Simulation summary

| Compound | Symmetry | Case | measured | Functional | Remark | Result |
|---|---|---|---|---|---|---|
| Ti3O4 | P42/mnm | - | - | r2SCAN+U | - | net magnetization 0.00 μ_B/atom |
| ordered InTe0.5Se2.5 | P3m1 | - | - | r2SCAN+rVV10 | - | net magnetization 0.00 μ_B/atom |
| B6P (boron subphosphide) | Pmna | - | - | hybrid DFT (HSE06) | - | calculated E_g (direct) 1.45 eV |
| AuSnF3 | I4/mmm | - | - | r2SCAN+rVV10 | - | net magnetization 0.00 μ_B/atom |
| Ti2SiN4 | P21/c | - | - | r2SCAN+rVV10 | - | E_f -1.56 eV per atom |
| YbSiBr6 | P-1 | - | - | r2SCAN+rVV10 | - | ρ_calc 3.99 g cm⁻³; energy relative to competing phases 9 meV/atom; cohesive energy E_c 3.39 eV per atom; DOS(E_F) 0.62 per eV per atom |
| Ti2Mo2C3 | C2/m | - | - | DFT (r2SCAN) | - | net magnetization 0.00 μ_B/atom |
| Nb2SeO6 | P21 | - | - | r2SCAN+rVV10 | - | ρ_calc 4.75 g cm⁻³; energy relative to competing phases 98 meV/atom; cohesive energy E_c 6.02 eV per atom |
| HfO2 (hafnium oxide) | P21/m | - | - | r2SCAN+rVV10 | - | net magnetization 0.00 μ_B/atom |
| SrYCuFeO5 | P4mm | (001) surface | - | r2SCAN+U | may be polar | surface energy 1.37 J m⁻² |
| Ni6Ir | C2/c | - | - | DFT (r2SCAN) | - | calculated VBM–CBM gap 0.00 eV |
| Co6NiPt | Fm-3m | - | - | DFT (r2SCAN) | - | ρ_calc 10.94 g cm⁻³; energy relative to competing phases 49 meV/atom; cohesive energy E_c 4.86 eV per atom; DOS(E_F) 0.69 per eV per atom |
| Fe2O3 (ferric oxide) | C2/m | - | Fe2O3 (haematite, R-3c): bulk modulus 228 GPa (298 K, K' fixed at 4.0); Fe2O3 (hematite, R-3c): shear modulus 92.8 GPa (isotropic mean value for mineral), Young's modulus 200 GPa (approximate) | HSE06+D3 | - | bulk modulus K at the HSE06 level 92 GPa; G_HSE06 39 GPa; Young's modulus calculated with HSE06 103 GPa |
| Mn2Fe5 | P-1 | (010) surface | - | DFT (r2SCAN) | - | vacuum work function 3.93 eV |
| Zn7Fe2O10 | R3m | - | - | r2SCAN+U | - | maximum on-site magnetic moment 4.05 μB; energy of the lowest non-ferromagnetic order relative to the ferromagnetic state -140 meV per magnetic atom |
| Nb3Mo2C | P4/nmm | nonmagnetic calculation | - | DFT (r2SCAN) | - | ρ_calc 8.82 g cm⁻³; cohesive energy E_c 6.66 eV per atom; DOS(E_F) 0.549 per eV per atom |
| PbCd3O2(OH)4F2 | P2/m | - | - | G0W0 from HSE06 | - | smallest direct quasiparticle gap from G0W0 on top of HSE06 3.01 eV; excess of the smallest direct quasiparticle bandgap over the fundamental one in one-shot GW from HSE06 0.00 eV |
| Ta2S5 | P21/m | - | - | r2SCAN+rVV10 | - | net magnetization 0.00 μ_B/atom |
| MnTiO4 | I41md | - | - | DFT (r2SCAN) | - | E_f -2.64 eV per atom |
| Mg2SnMoSe6 | P1 | - | - | r2SCAN+rVV10 | - | net magnetization 0.00 μ_B/atom |
| CuSn2O3 | Pm | - | - | r2SCAN+rVV10 | - | net magnetization 0.00 μ_B/atom |
| NaBiO2 | Fdd2 | - | NaBiO2 (C2/c): volume 15.60 Å³/atom (diffraction) | r2SCAN+rVV10 | - | average volume per atom 15.0 Å^3/atom |
| RuIr11 | Cmmm | - | - | DFT (r2SCAN) | - | energy relative to competing phases 2 meV/atom; cohesive energy E_c 7.08 eV per atom; DOS(E_F) 0.78 per eV per atom |
| CrB-type niobium monoboride | - | nonmagnetic calculation | NbB (orthorhombic, Cmcm): density 7.6 g/cm³ (theoretical density) | DFT (r2SCAN) | - | ρ_calc 7.54 g cm⁻³; cohesive energy E_c 7.16 eV per atom; DOS(E_F) 0.233 per eV per atom |
| LaMo3N5 | Pma2 | - | - | DFT (r2SCAN) | - | E_f -0.96 eV per atom |
| Cu2MgSiSe4 | I-4 | - | - | DFT (r2SCAN) | - | shear modulus 26 GPa; tensile modulus 69 GPa |
| CsSb (cesium monoantimonide) | P212121 | (001) surface | - | r2SCAN+rVV10 | - | surface energy 0.22 J m⁻² |
| Na3SbTeSe3 | R3m | - | - | r2SCAN+rVV10 | - | shear modulus 7 GPa; tensile modulus 19 GPa |
| Sr2CoSe4 | P21/c | - | - | DFT (r2SCAN) | - | ρ_calc 5.17 g cm⁻³; energy relative to competing phases 54 meV/atom; cohesive energy E_c 4.08 eV per atom; DOS(E_F) 0.13 per eV per atom |
| VPt3 | Pm-3m | (110) surface | - | DFT (LDA) | - | vacuum work function 5.10 eV |
| Hf3Mn3C | Fd-3m | - | - | DFT (r2SCAN) | - | average volume per atom 15.9 Å^3/atom |
| Ge2TcO6 | Pbcn | - | - | DFT (r2SCAN) | - | net magnetization 0.00 μ_B/atom |